DFT results

Ag2In2SSeTe2 [P1, triclinic] / MACE-MPA-0+D3(BJ) (machine-learned potential) / transverse speed of sound in a polycrystal: 1.405 km/s / elastic Debye temperature: 152.9 K
PtIn2 [Fm-3m] / LAK / density of states within about 0.2 eV of the Fermi level: 0.379 states/eV per atom / mean Fermi velocity: 11.47 10⁵ m/s
AlCu3S4 [I-42m, tetragonal], +0.75% [001] uniaxial strain / r2SCAN / mean transverse strain: -0.315 %
As2GePb [I-42d, tetragonal] / LDA (remark: without LO-TO splitting) / highest zone-center phonon: 269 cm⁻¹
Al3InSb4 [P3m1, trigonal], (11-20) biaxial strain, ε = +1% / HSE06 / theoretical smallest direct gap: 1.150 eV / energy relative to the unstrained cell: 2.093 meV/atom / mean in-plane stress, positive in tension: 1.083 GPa
Al5Ir2Rh3 [P4/mmm, tetragonal] / PBEsol / theoretical band gap: 0.0 eV
Br5Li3Tl2 [C2/m, monoclinic] / HSE06 / electron effective mass: 0.62 electron masses
AlHfZr [P6_3/mmc, hexagonal] / PBEsol / density of states within about 0.2 eV of the Fermi level: 0.899 states/eV per atom / shear modulus (Hill average): 60.48 GPa / Young's modulus (Hill average): 154.2 GPa / elastic constant C11: 198.7 GPa / elastic constant C12: 96.40 GPa / elastic constant C13: 59.53 GPa
A15 Cr3Pt [Pm-3n], at 1.5 GPa / PBEsol / lowest optical phonon at the zone centre (negative if imaginary): 87.40 cm⁻¹
NbPd3W2 [P4/mmm, tetragonal] / PET-OMat-S (machine-learned potential) / formation energy: 0.0 eV per atom
GeInTe3 [P-31m, trigonal] / optB88-vdW / volume: 33 Å³ per atom
Cd3HgS2Te2 [P3m1] / PBEsol (remark: without LO-TO splitting) / highest zone-center phonon: 273 cm⁻¹
GaSc2 [I4/mmm, tetragonal] / MACE-MPA-0 (machine-learned potential) (remark: without LO-TO splitting) / highest zone-center phonon: 186 cm⁻¹
CoO [Cmc21] / PBEsol+DMFT / theoretical band gap: 2.5 eV
KSe2Sm [R-3m, rhombohedral], under 0.5 GPa / PBEsol / lattice constant a: 4.251 Å / lattice constant c: 22.33 Å / density: 4.952 g/cm³ / mean distance to the nearest neighbour: 2.996 Å / shortest distance from Sm to its first shell of neighbours: 2.903 Å / longest distance from Sm to its first shell of neighbours: 2.903 Å
CSi4Sn [Imm2, orthorhombic], under 4 GPa / r2SCAN (remark: without LO-TO splitting) / highest zone-center phonon: 576 cm⁻¹
Ca2ZrSnN4 [P2/m], at 6 GPa / r2SCAN / volume: 13 Å³ per atom
TiV3 [P4/mmm] / HSE06 (remark: doubtful: it includes the strain energy of another functional's geometry) / formation energy: 0.1 eV per atom
AgAlBaMg2 [I4mm, tetragonal] / PET-OMat-S (machine-learned potential) / bulk modulus: 32 GPa
SiY5 [C2/m, monoclinic] / LDA / density of states within about 0.2 eV of the Fermi level: 1.302 states/eV per atom
Pt7Ni2 [P-31m], at 7.5 GPa / PET-OMat-S (machine-learned potential) / volume: 14 Å³ per atom
Cs2FI3V [Immm, orthorhombic] / HSE06 (remark: without LO-TO splitting) / highest zone-center phonon: 235 cm⁻¹
TeZn [P6_3mc, hexagonal] / HSE06 / volume: 29 Å³ per atom; vs expt.: TeZn (F-43m): volume = 28.08 Å³/atom (diffraction)
SnTe5Zn4 [P3m1, trigonal] / r2SCAN / theoretical band gap: 0.0 eV